CuAuAl2O4 (P-6m2), 1 + 1 superlattice / r2SCAN / density 7.462 g/cm³ / mean distance to the nearest neighbour 1.919 Å / lattice constant a 2.874 Å / lattice constant c 11.78 Å / mean distance from Cu to its 2 nearest neighbours 1.864 Å / mean distance from Au to its 2 nearest neighbours 2.121 Å
AlB4N5 (I-4m2), -0.75% biaxial strain in the (001) plane / M06-2X / theoretical band gap 7.54 eV
CsMgAs (P4/nmm) / PBEsol (remark: doubtful) / static dielectric constant 12.2
Nb3Mo3RuIr (Pmm2) / r2SCAN / density of states within about 0.2 eV of the Fermi level 0.949 states/eV per atom
Y2ScInN4 (P4/mmm) / r2SCAN / volume 13.5 Å³ per atom
MgCd2ZnS2O2 (Pm) / PBE0-1/3 / shear modulus (Hill average) 23.60 GPa / Young's modulus (Hill average) 64.99 GPa / highest zone-centre vibration of the computed cell 567.3 cm⁻¹ / energy of mixing from MgCd2ZnO4 and MgCd2ZnS4 in the Pm structure 6.892 meV/atom / Poisson's ratio (Hill average) 0.377 / longitudinal speed of sound in a polycrystal 5.012 km/s
Sc2NbZn (P4/mmm), -2.4% biaxial strain in the (100) plane / HSE06 / density of states within about 0.2 eV of the Fermi level 0.594 states/eV per atom / mean Fermi velocity 4.144 10⁵ m/s / energy relative to the unstrained cell 10.57 meV/atom / mean in-plane stress, positive in tension -3.865 GPa
CsKIn2Pb2 (P4mm) / SevenNet-0 (machine-learned potential) / lowest optical phonon at the zone centre (negative if imaginary) 23.82 cm⁻¹
Cd3In3P3SeS2 (Cm) / r2SCAN+D3(BJ)-ATM / mean electron effective mass 0.10 electron masses
α-V2O5 (Pmmn), -1.5% biaxial strain in the (100) plane / r2SCAN (remark: without LO-TO splitting) / highest zone-center phonon frequency 1053 cm⁻¹ [lab value: unstrained V2O5 (layered V2O5 (PDF 41-1426), Pmmn): highest zone-centre phonon = 996 cm⁻¹ (powder, operando Raman spectroscopy)]
Zr3In (Pm-3n) / r2SCAN / bulk modulus 101 GPa
IGZO (R3m), -4.5% uniaxial strain along [11-20] / PBEsol / theoretical smallest direct gap 1.069 eV [lab value: unstrained InGaZnO4 (R-3m): band gap = 3.27 eV (powder, optical gap)]